Computed values

Crystal & Space group & Case & Method & Remark & Result & experiment \\
\hline
indium(II) sulfide & - & isolated sheet & HSE06 & - & ionization energy 6.93 eV & - \\
ScTaN2F2 & P-4m2 & - & PBE & - & lowest optical phonon frequency at Γ (imaginary shown as negative) -26.54 cm^-1 & - \\
orthorhombic ordered Sn₀.₁₂₅Si₀.₃₇₅Ge₀.₅ & #38 & -1% (010) biaxial strain & PBE & - & E_strain 2.053 meV per atom; avg. in-plane stress (+ = tension) -1.397 GPa & - \\
rhombohedral InCu₇O₄ & #166 & at a pressure of 4 GPa & PBE & - & relative volume variation -5.576 % & - \\
Mg3CdO4 & Pm-3m & - & AM05 & doubtful & directional harmonic mean hole mass ⟨1/m_h*⟩⁻¹ 0.727 m_0 & - \\
rhombohedral KInS₂ & #166 & with the lattice vectors of KLuS₂ & PBE & - & static dielectric constant ε_0 14.7 & - \\
monoclinic AsP₂ & #12 & - & PET-OMat-S (machine-learned potential) & doubtful: it includes the strain energy of another functional's geometry & energy relative to the P21/m phase -32.66 meV per atom & - \\
Ba3Ti2SnO9 & Pmm2 & +4.5% uniaxial strain along [010], other dimensions held & PBEsol & doubtful & directional harmonic mean hole mass ⟨1/m_h*⟩⁻¹ 1.187 m_0 & - \\
monoclinic SnZnO₂ & #11 & - & rSCAN & - & calculated VBM–CBM gap 1.57 eV & - \\
tetragonal PdAuAg₆ & #123 & -3% [001] uniaxial strain & rVV10 & - & electronic density of states near the Fermi level (within about 0.2 eV) 0.235 states/eV per atom & - \\
Co3S4 & Fd-3m & +1.2% shear strain between [110] and [001] & PBE & - & ⟨d_NN⟩ 2.164 Å; minimum first-shell coordination distance d_min of Co 2.126 Å; distance from cobalt to the furthest atom in its first coordination sphere 2.257 Å & - \\
tetragonal Bi₂YAlO₆ & #123 & - & CHGNet 0.3.0 (machine-learned potential) & without LO-TO splitting & highest optical phonon frequency at Γ 807 cm^-1 & - \\
CSi3 & R3m & -2.4% biaxial strain in the (0001) plane & PBEsol & doubtful & E_strain 10.15 meV per atom & - \\
tetragonal ordered Hf₀.₅Zr₀.₅O₂ & #115 & - & r²SCAN & - & electron effective mass m* 0.92 m_0 & - \\
hexagonal IrPd₃ & #187 & with the lattice vectors of IrRh₃ & PBEsol & - & electronic density of states at the Fermi level N(E_F) 1.625 states/eV per atom & - \\
MnFeBr₄ & - & isolated sheet, in-plane uniaxial ε = +2%, ⊥ shortest lattice translation & PBEsol & - & in-plane transverse strain -0.482 % & - \\
CaC2-type barium dioxide & - & +2% [100] uniaxial strain & GLLB-SC & - & electron effective mass m* 0.56 m_0 & - \\
tetragonal VGeSi & #107 & - & vdW-DF-cx & - & electronic density of states at the Fermi level N(E_F) 0.425 states/eV per atom; average v_F 4.968 10⁵ m/s & - \\
rhombohedral Bi₃SbTe₆ & #160 & -1% (0001) biaxial strain & rev-vdW-DF2 & - & volume per atom 33.9 Å³/atom & - \\
CsMnSnO4 & Pna21 & - & PBE+U & - & highest spin magnetic moment among all atomic sites 3.780 μ_B & - \\
Zn6S2Se3Te & P3m1 & - & Stillinger-Weber (force field) & - & elastic modulus C44 28.26 GPa; Poisson's ratio ν_H in the Hill approximation 0.322; isotropic aggregate V_P 5.103 km/s; transverse acoustic velocity v_T in polycrystalline form 2.614 km/s; Debye temperature Θ_D from the average sound velocity 306.6 K & - \\
trigonal Cd₂OTe & #156 & - & MS2 & - & electronic density of states near the Fermi level (within about 0.2 eV) 0.246 states/eV per atom & - \\
monoclinic Ta₃Ti₂C₅ & #12 & -1.5% [010] uniaxial strain & PBEsol & - & electronic density of states near the Fermi level (within about 0.2 eV) 0.299 states/eV per atom; E_strain 5.661 meV per atom; tension-positive uniaxial stress -11.03 GPa & - \\
trigonal copper indium oxide & #156 & +1% [0001] uniaxial strain & PBE+D3(BJ) & - & volume per atom 14.2 Å³/atom & unstrained CuInO2 (R-3m): volume 13.60 Å³/atom (diffraction) \\
cubic ordered NaIn₀.₅Al₀.₅ & #216 & - & r²SCAN & - & ΔE_f -0.08 eV/atom & - \\
monoclinic ordered CdSe₀.₂₅Te₀.₇₅ & #9 & - & PBEsol & - & calculated VBM–CBM gap 0.48 eV & - \\
HfVS₄ & - & isolated sheet, biaxially strained in plane by +4% & PBE & - & calculated VBM–CBM gap 0.00 eV & - \\
In6N5P & Cm & - & PBEsol & - & density ρ 6.476 g/cm^3; ⟨d_NN⟩ 2.186 Å; unit-cell parameter a 18.99 Å; lattice constant b 3.618 Å; c-axis lattice parameter 5.895 Å; cell angle beta (conventional cell) 90.43 degrees & - \\
orthorhombic rhenium tetraboride & #71 & +2.25% (010) biaxial strain & MACE-MPA-0 (machine-learned potential) & - & volume per atom 8.7 Å³/atom & - \\
B2 AgLa & - & - & PET-OMat-S (machine-learned potential) & - & B_0 48 GPa & bulk modulus 48.9 GPa (270 K, from measured elastic constants) \\
Ni3O4 & Fd-3m & +3% biaxial strain in the (001) plane & PBEsol & without LO-TO splitting & highest optical phonon frequency at Γ 621 cm^-1 & - \\
monoclinic In₄BP₅ & #8 & - & r²SCAN & - & directional harmonic mean hole mass ⟨1/m_h*⟩⁻¹ 0.171 m_0 & - \\